clinopyroxene CoGeO3: theory against experiment

Volume: expt.: 11.11 Å³/atom (diffraction) | calculated: r2SCAN+U 11.09 Å³/atom; r2SCAN+rVV10 10.86 Å³/atom; r2SCAN meta-GGA 10.99 Å³/atom; PET-OMat-S (machine-learned potential) 11.43 Å³/atom; HSE06 hybrid DFT 11.13 Å³/atom; DFT (PBEsol) 10.8 Å³/atom
Néel temperature: expt.: 33.5 K (roughly, by magnetic susceptibility, on a single crystal) | calculated: r2SCAN+U 31 K
Curie-Weiss temperature: expt.: -14 K (monoclinic) | calculated: r2SCAN+U 18 K